Simulation summary

| Crystal | Symmetry | System | Theory | Remark | Theoretical bandgap energy [eV] | experimental value |
|---|---|---|---|---|---|---|
| monoclinic MnFe₃Ni₂(001) surface | C2/m | slab thickness = 10.4 Å | PBEsol+DMFT | - | 0.00 | - |
| hexagonal ZrCu₃(0001) surface | P6₃/mmc | slab thickness = 8.4 Å | HISS | - | 0.00 | - |
| RuB2 | Pmmn | - | vdW-DF3-opt1 | - | 0.00 | band gap 0 eV (a metal, no gap) |
| monoclinic LuWO₄ | P2/c | - | HSE03 | - | 0.00 | - |
| tetragonal MoRu₂Ni₂(110) surface | I4mm | slab thickness = 7.4 Å | DFT-PBEsol | - | 0.00 | - |
| tetragonal CaZnPtGe₂(100) surface | I4̄m2 | slab thickness = 8.3 Å | BEEF-vdW | - | 0.00 | - |
| Ti₂WSi₂ | - | film, in (101) orientation,, ~11 Å thick, indexed on the ordered crystal's axes | DFT-PBEsol | - | 0.00 | - |
| triclinic VRuO₃(010) surface | P1̄ | slab thickness = 8.5 Å | DFT-HSE06 | doubtful: the run may have ended in a false, metastable or unconverged electronic or spin state | 0.95 | - |
| orthorhombic UTcC₂ | Pnma | - | HSEsol | - | 0.00 | - |
| hexagonal ordered Hf₀.₅Ti₀.₅Pd₂Al(112̄0) surface | P6̄m2 | slab thickness = 4.2 Å | r2SCAN+D3(BJ) | - | 0.00 | - |
| Ta5W3 | P4/mmm | (110) surface, 9.1 Å film | DFT-HSE06 | - | 0.00 | - |
| trigonal Ca₂H₃Br | P3̄m1 | - | HISS | - | 3.08 | - |
| tetragonal Zr₈Au(001) surface | I4/mmm | slab thickness = 4.2 Å | DFT-HSE06 | - | 0.00 | - |
| orthorhombic Fe₅Si(010) surface | Cmmm | slab thickness = 17.7 Å | HSEsol | - | 0.00 | - |
| rhombohedral ordered In₀.₈Ga₀.₂Te₀.₆Se₀.₄(010) surface | R3m | slab thickness = 6.3 Å | DFT-HSE06 | - | 0.00 | - |
| Ba3Ca | - | (110) film, about 14 Å thick, with La for the outermost Ba | DFT-HSE06 | - | 0.00 | - |
| rhombohedral Mn₂SSe₂ | R3̄m | atomically thin sheet, number of layers: 1 | DFT-HSE06 | - | 0.00 | - |
| rhombohedral CsRbAuCl(112̄0) surface | R3m | slab thickness = 7.2 Å | DFT-PBEsol | - | 2.72 | - |
| cubic Sc₄C₃ | I4̄3d | - | DFT-HSE06 | - | 1.04 | - |
| Y2Ag2Ga3 | C2/m | - | WC | - | 0.00 | - |
| orthorhombic Sc₅HfZn₆(010) surface | Cmmm | slab thickness = 14.0 Å | r2SCAN+SOC | - | 0.00 | - |
| monoclinic ordered Cs₁.₅K₀.₅AgAs | Pm | - | optB86b-vdW | - | 0.99 | - |
| hexagonal LaRhIn(101̄0) surface | P6̄2m | slab thickness = 19.6 Å | DFT-PBEsol | - | 0.00 | - |
| rhombohedral Ag₆Al | R3̄ | - | HISS | - | 0.00 | - |